Simulation summary

Within RPBE on r2SCAN+rVV10 geometries, H-covered Co(0001) (θ = 1 ML, fcc sites) is found to have a work function of 4.7 eV.

the cubic Mo₃Al(100) surface (Pm3̄n) (outer planes as cut: AlMo2/Mo/AlMo2/Mo at depths of 0.0/1.2/2.5/3.7 Å) was studied in rev-vdW-DF2 (remark: not checked against measurements), where its work function equals 4.8 eV.

Within RPBE, Ag(111) surface is found to have a work function of 4.2 eV.

Experimentally, IrSi (Pnma) has a work function of 5.08 eV (photoemission in UHV). The (100) surface of IrSi (Pnma) (outer planes as cut: Ir2/Si/Si/Ir2 at depths of 0.0/1.0/1.8/2.8 Å, axes: 5.6 × 3.3 × 6.3 Å) was studied in optB88-vdW//rev-vdW-DF2 (remark: not checked against measurements), where its work function equals 5.3 eV.

carbon adsorbed on Ru(0001) at a coverage of 0.25 monolayer was studied in r2SCAN+rVV10 (remark: the added element's arrangement is assumed), where its work function equals 5.5 eV.

In experiments on MoSi2 (I4/mmm), the work function is 4.73 eV. Within r2SCAN+rVV10//rev-vdW-DF2, the tetragonal MoSi₂(100) surface (I4/mmm) (axes: 3.2 × 3.2 × 7.9 Å) (remark: not checked against measurements) is found to have a work function of 4.9 eV.

Experimentally, the (110) surface of Cu (Fm-3m) has a work function of 4.45 eV (fcc, (110) face). Within r2SCAN+rVV10 on rescaled PBEsol geometries, the (110) surface of Cu (Fm-3m) (unreconstructed) (remark: not checked against measurements) is found to have a work function of 4.5 eV.

Within RPBE, Ta(110) with Bi in a quarter of its top layer (remark: the added element's arrangement is assumed) is found to have a work function of 3.8 eV.

Within r2SCAN+rVV10 on rescaled PBEsol geometries, the NiSi₂(113) surface (fluorite structure, unreconstructed, vicinal to (111), terraces terminated by a complete Si-Ni-Si trilayer, second most stable edge termination in PBEsol at mid-range chemical potentials, lowest-coordinated atom 5-fold Si, Si excess of 1 per period relative to bulk plus terraces) (remark: not checked against measurements) is found to have a work function of 4.9 eV.

Experiment gives Ir (fcc, Fm-3m) a work function of 5.3 eV (polycrystal). the cubic Ir(211) surface (Fm3̄m) was studied in optB88-vdW//rev-vdW-DF2 (remark: not checked against measurements), where its work function equals 5.5 eV.

the trigonal Ni₂Al₃(011̄1) surface (P3̄m1) (outer planes as cut: Al/Ni/Al/Ni at depths of 0.0/0.4/0.9/1.4 Å, axes: 4.0 × 4.0 × 4.9 Å) was studied in RPBE//rev-vdW-DF2 (remark: not checked against measurements), where its work function equals 4.2 eV.

the orthorhombic Rh₂Si(100) surface (Pnma) (outer planes as cut: Rh/Si/Si/Rh at depths of 0.0/0.3/0.7/1.0 Å, axes: 5.5 × 3.9 × 7.4 Å) was studied in optB88-vdW//rev-vdW-DF2 (remark: not checked against measurements), where its work function equals 4.9 eV.

the orthorhombic TiSi(101) surface (Pnma) (outer planes as cut: TiSi/Si/Si/Si at depths of 0.0/0.4/1.2/1.5 Å, axes: 6.5 × 3.6 × 5.0 Å) was studied in rev-vdW-DF2 (remark: not checked against measurements), where its work function equals 4.5 eV.

Within optB88-vdW//rev-vdW-DF2, the orthorhombic HfSi(111) surface (Pnma) (outer planes as cut: Si/Si/Hf/Si at depths of 0.0/0.4/1.0/1.2 Å, axes: 6.9 × 3.8 × 5.2 Å) (remark: not checked against measurements) is found to have a work function of 4.8 eV.

Within rev-vdW-DF2, the (101) surface of VAl3 (I4/mmm) (outer planes as cut: Al/V/Al/Al at depths of 0.0/0.9/1.7/2.6 Å, axes: 3.8 × 3.8 × 8.3 Å) (remark: not checked against measurements) is found to have a work function of 4.6 eV.

the CoSi₂(153) surface (CaF₂ structure, non-reconstructed, cut off-axis from (111), complete Si–Co–Si sandwich atop each terrace, step-edge termination with the third lowest PBEsol energy midway between the Si-rich and Co-rich limits, fewest neighbors on Co (4), 1 fewer Si per edge repeat than bulk and terraces account for) was studied in PBEsol (remark: not checked against measurements), where its work function equals 4.5 eV.